Simulation summary

Si3Sn (P-3m1), (10-10) slab, 10.5 Å film, hydrogen-capped by PBE => surface energy referenced to the bulk and molecular H2 0.080 J m-2
hexagonal yttrium(III) oxide (P-3m1), (0001) slab, 17.3 Å film by PBEsol => mean nearest-neighbour (NN) spacing 2.260 Å, height difference between the highest and lowest nuclei in the film 15.73 Å, smallest interatomic separation 2.186 Å
1T-hafnium(IV) selenide by HSE06 => calculated E_g (direct) 2.132 eV; vs measured: smallest direct gap 2.02 eV (1T, reflectivity)
MoTe4W (Cm), isolated sheet, 1 layer by LDA => calculated bandgap 1.07 eV
AlAs3GaIn (P3m1), (11-20) slab, 4.1 Å film by HSE06@PBE => calculated bandgap 2.33 eV
AlGaIn2P4 (P-42m) by WC => electron effective mass 0.19 mₑ
HgTe (F-43m) by r2SCAN => cell volume per atom 35.6 Å³ per atom; vs measured: volume 33.70 Å³/atom (diffraction)
Ta2O5 (Cmmm), (100) surface, 5.8 Å film by HSE06@PBE => calculated E_g (direct) 4.677 eV; vs measured: bulk Ta2O5 (Amm2): band gap 4.0 eV (powder, diffuse reflectance)
Al2O5Si (Cmcm) by PBEsol => formation energy per atom -2.93 eV atom⁻¹; vs measured: Al2O5Si (sillimanite, Pnma): formation enthalpy -2586.4 kJ/mol, or -3.3507 eV/atom (298 K)
IrLaSi3 (I4mm), (100) slab, 4.3 Å film by r2SCAN+rVV10 => WF 4.23 eV
LiHg3 (P63/mmc), (0001) surface, 4.8 Å film by LDA (VWN) (remark: doubtful) => N(E) within ~0.2 eV of E_F 0.525 states/eV per atom
Au3Ni3Sn2 (R-3m), Zn_Au (8-fold site), 16.7% Zn by r2SCAN => N(E) within ~0.4 eV of E_F 0.440 states/eV per atom
Al5As3GaP3 (P3m1) by PBEsol => formation energy per atom -0.47 eV atom⁻¹
PdAuSn8 (C222) by PBE (remark: without LO-TO splitting) => highest phonon wavenumber at q = 0 (without LO–TO splitting) 147 cm⁻¹
Ti2Sn2S5Se3 (Pm) by r2SCAN+rVV10 (remark: doubtful: it includes the strain energy of another functional's geometry) => formation energy per atom -0.93 eV atom⁻¹
YSc2N3 (P-3m1) by PET-OMat-S (machine-learned potential) => bulk modulus 177 GPa
In2Al4As3P3 (P3m1) by GFN1-xTB (tight binding) => cell volume per atom 22.9 Å³ per atom
LiBGeO4 (I-4), (100) surface, 9.1 Å film by SevenNet-l3i5 (machine-learned potential) => E_surf 1.39 J m-2
monoclinic AlGaO3 (C2/m), (100) slab, 5.8 Å film by rSCAN => ionization energy 7.27 eV
Cs3SF (Pm-3m) by PBE => cell volume per atom 37.5 Å³ per atom
CoNi2Cl5Br (Cm) by TASK => magnetization M 0.78 Bohr magnetons per atom
Ge2MoSi6TaW2 (I4mm) by MACE-MPA-0 (machine-learned potential) => cell volume per atom 14.1 Å³ per atom
CGe3 (P63mc), (11-20) slab, 7.3 Å film by PBEsol (remark: doubtful: it includes the strain energy of another functional's geometry) => E_surf 0.74 J m-2
Pt3S2Se4 (R3), isolated sheet, 1 layer by optB88-vdW (remark: doubtful) => EA 4.38 eV
Hf2SiGeO8 (Fmm2) by PBEsol => calculated bandgap 4.35 eV
C3NbTaTi (Cm), neutral Ta_Ti, under +0.75% of biaxial strain in the (10-10) plane, 24-atom cell by LDA => average outward displacement of the defect's nearest neighbors 0.015 Å, largest displacement of a host atom 0.018 Å
Li2TaNbO6 (R3), Zr substituting for Ta, 1 in 4 by PBEsol (remark: doubtful) => total spin magnetic moment of the cell 1 μB, maximum spin magnetic moment on a single atom 0.082 μB
HfTiSe2Te2 (P3m1), Sb substituting for Te (next to 3 Ti), 1 in 8 by PBE+D3(BJ) => energy of substitution 1.09 eV
AlGaIn2O6 (R-3) by PBEsol => hole effective mass m_h* harmonically averaged over directions 1.426 mₑ, shear modulus (VRH average) 86.75 GPa, Hill Young's modulus E_H 220.1 GPa, C11 349.7 GPa, C12 156.0 GPa
Au3Sc (P63/mmc), neutral Au_i, 24-atom cell, Sc-rich by SevenNet-l3i5 (machine-learned potential) => defect formation enthalpy ΔH_f 2.89 eV
In5GaN6 (P31m), Mg substituting for In (site 2 of 2), 1 in 15 by WC (remark: doubtful: it includes the strain energy of another functional's geometry) => energy of substitution -0.25 eV
HfO8Ti2Zr (P1) by PBEsol (remark: doubtful: the pseudopotential, basis or grid may have caused an error) => density 6.328 g cm⁻³, lattice parameter a 4.944 Å, lattice constant b 4.952 Å, unit cell dimension c 5.323 Å, average distance between Hf and its 7 nearest neighbours 2.134 Å